Calculated properties

When LaIrGe3 (I4mm, #107) (under biaxial strain of +1% in the (001) plane) is calculated with r²SCAN, the lattice parameter a is 4.493 Å, the cell length c is 10.01 Å, the theoretical density is 9.026 g/cm3, the avg. NN distance rNN is 2.605 Å, the minimum first-shell distance around La is 3.271 Å and the longest La bond length in the first coordination shell is 3.558 Å. As measured, unstrained LaIrGe3 (I4mm) has a = 4.434 Å (single crystal, 300 K, single-crystal X-ray diffraction).